Computed values

According to DFT-HSE06, TaMo₂O₆ (No. 102) has a calculated energy gap of 1.05 eV.
According to DFT-HSE06, MnHfN₂ (No. 141) has a calculated energy gap of 0.00 eV.
At the DFT-r2SCAN level, GeMo2N4 (Cmc21) shows a calculated energy gap of 0.00 eV.
According to DFT-HSE06, aluminium trifluoride (No. 63) has a calculated energy gap of 10.26 eV. Experimentally, AlF3 (R-3c) has a band gap of 11.0 eV (approximate value).
According to DFT-r2SCAN, Sc₅Ni₂Sb (No. 140) (spin-restricted) has a calculated energy gap of 0.00 eV.
At the DFT-r2SCAN level, Mg₃TiO₅ (No. 67) shows a calculated energy gap of 3.32 eV.
At the HSE06 with spin-orbit coupling level, LiAlSi₂ (No. 44) shows a calculated energy gap of 0.56 eV.
At the r2SCANh level, triberyllium dinitride (No. 36) shows a calculated energy gap of 3.56 eV. As measured, Be3N2 (Ia-3) has a band gap of 3.8 eV (film, ellipsometry).
According to r2SCAN+rVV10, ScVWO₇ (No. 198) has a calculated energy gap of 3.48 eV.
According to DFT-r2SCAN, V₃Rh₅ (No. 38) has a calculated energy gap of 0.00 eV.
According to DFT-r2SCAN, Mn₂Co₄SiAs (No. 123) has a calculated energy gap of 0.00 eV.
According to DFT-r2SCAN, NbRh₃Bi₁₂ (No. 148) has a calculated energy gap of 0.00 eV.
According to DFT-HSE06, KGaTe₂ (No. 199) has a calculated energy gap of 1.47 eV.
According to r2SCAN+rVV10, Sb₂SiTe₅ (No. 139) has a calculated energy gap of 0.00 eV.
At the GW (G0W0 from r2SCAN) level, caesium iodate (No. 160) (start: r²SCAN) shows a calculated energy gap of 5.62 eV. In experiments on CsIO3 (R3m), the band gap is 4.2 eV (powder).
At the DFT-HSE06 level, Hf4Zr3GeO16 (I-4m2) shows a calculated energy gap of 5.65 eV.
According to r2SCAN+rVV10, Sc₄As₂S₃ (No. 5) has a calculated energy gap of 0.00 eV.
According to r2SCAN+rVV10, NbO(SeO₃)F (No. 14) has a calculated energy gap of 3.12 eV.
According to DFT-r2SCAN, BaSrIn₂Se₅ (No. 9) has a calculated energy gap of 2.06 eV.
At the DFT-HSE06 level, brownmillerite-type C2A shows a calculated energy gap of 5.31 eV.
At the r2SCAN+rVV10 level, Zn4SnO5 (R-3m) shows a calculated energy gap of 0.00 eV.
According to DFT-r2SCAN, pyrochlore calcium pyroantimonate has a calculated energy gap of 0.56 eV. Measurements on Ca2Sb2O7 (weberite, Imma) find a band gap of 3.9 eV.
At the r2SCAN+rVV10 level, AgZnBSe₃ (No. 9) shows a calculated energy gap of 1.47 eV.
At the DFT-HSE06 level, Mg₃Rh₂H₁₂ (No. 201) shows a calculated energy gap of 3.59 eV.